Simulation summary

1. 1T-TiSe₂: LDA (remark: doubtful) density of electronic states g(E) within roughly 0.4 eV on either side of the Fermi level 0.338 states/eV per atom
2. diamond-cubic Ge: PBEsol mean atomic volume 22.8 Å^3/atom [lab value: volume = 22.64 Å³/atom (298 K, diffraction)]
3. Pd4BiAs2PBr4 in P1, 2 + 2 superlattice: PBE E_f -0.20 eV atom⁻¹
4. NbWSe₂S₂ in P3m1, 4 + 4 superlattice: PBE+D3(BJ) (remark: doubtful) density of electronic states g(E) within roughly 0.4 eV on either side of the Fermi level 0.396 states/eV per atom
5. TiNbSiGe in Pmm2: PET-OMat-S (machine-learned potential) (remark: doubtful: it relaxed to a cell whose proportions differ from the given one's by over 8%) K_0 134 GPa
6. Ga₂Al₂Se₃S₃ in P1, 2 + 2 superlattice: PBE effective mass of electrons 0.24 m_e
7. CaBrCl in P2/m, 1 + 1 superlattice: PBEsol effective mass of electrons 0.64 m_e
8. PdNiGeSi in Pm: r²SCAN density of electronic states g(E) within roughly 0.4 eV on either side of the Fermi level 0.259 states/eV per atom
9. Nb₂AsP in Pmm2, 1 + 1 superlattice: PBE calculated E_g 0.00 eV
10. PtSe₂, sheet, two layers, turned 180°, Se over a deeper Se: LDA (remark: doubtful) ionization potential (IP) 5.10 eV
11. GeSi₂ in I4₁/amd: PBE K_0 80 GPa
12. GeSb₂Te₄, sheet, two layers, turned 180°, Te over Te: LDA (remark: doubtful) ionization potential (IP) 4.24 eV
13. NbSe2, sheet, two layers, parallel, Se over Se: r²SCAN density of electronic states g(E) within roughly 0.2 eV on either side of the Fermi level 0.864 states/eV per atom
14. InGaTe₂, sheet: PBEsol+D4 (remark: doubtful) ionization potential (IP) 5.17 eV
15. ZrTiSi₂N₄O₂ in P1, 1 + 1 superlattice: r²SCAN effective mass of electrons 2.62 m_e
16. SbAsS2I2 in P21/m, 2 + 2 superlattice: r²SCAN+rVV10 calculated E_g 1.11 eV
17. PbSiGe2 in P3m1: PET-OMAD-S (machine-learned potential) E_f 0.25 eV atom⁻¹
18. TaNbCN in P6̄m2, 2 + 2 superlattice: MS2 density of electronic states g(E) within roughly 0.4 eV on either side of the Fermi level 0.472 states/eV per atom
19. Co2Pt2CuNi in Pmn21, 2 + 2 superlattice: LDA (VWN) (remark: doubtful: the average over energy may be far from the value at the Fermi level itself, and can even change the other way) density of electronic states g(E) within roughly 0.4 eV on either side of the Fermi level 1.106 states/eV per atom
20. Nb3AsP2 in Imm2: PBE E_f -0.91 eV atom⁻¹
21. PbBi₂Te₄, sheet, two layers, parallel, Te over Te: rev-vdW-DF2 ionization potential (IP) 5.43 eV
22. rock-salt HfC: PBE ρ 12.61 g cm⁻³, mean NN distance 2.324 Å, cell length a 4.647 Å, C–neighbour distance averaged over the 6 closest atoms 2.324 Å [lab value: density = 12.67 g/cm³ (fcc), a = 4.64 Å (powder, X-ray diffraction)]
23. NbSb₂ in C2/m: WC E_f -0.27 eV atom⁻¹
24. CuAuAgIn in P4/mmm, 2 + 2 superlattice: WC mean atomic volume 16.7 Å^3/atom